Calculated properties

Crystal	Space group	Method	V/N [Å3/atom]	observed
marcasite-type manganese diantimonide	#58	r²SCAN+rVV10	23.8	-
FeTiBr2F5	#65	r²SCAN+U	20.6	-
Mg2H(BH4)3	C2	r²SCAN	14.9	-
InSbO2	#74	HSE06+D3	17.1	-
KAuS	#187	HSEsol	24.2	KAuS (Cmcm): volume 26.89 Å³/atom (diffraction)
thallium bismuth selenide	#166	optB86b-vdW	29.7	-
Rb3SbS4	#217	r²SCAN	32.8	Rb3SbS4 (Pnma): volume 32.73 Å³/atom (diffraction)
TaWS	#129	GGA-PBE	17.7	-
Gd2Au	#62	r²SCAN	27.2	-
NiFeF5	P-1	r²SCAN	11.4	-
Ta4AlGe	#125	GGA-PBE	17.1	-
Co8Ni4P5	I4/m	GGA-PBE	10.8	-
Si2O3F2	#43	r²SCAN	15.0	-
GePH2	#80	r²SCAN	20.1	-
LaPtBeH	#129	r²SCAN	16.2	-
KFe2O4	#148	r²SCAN	14.8	-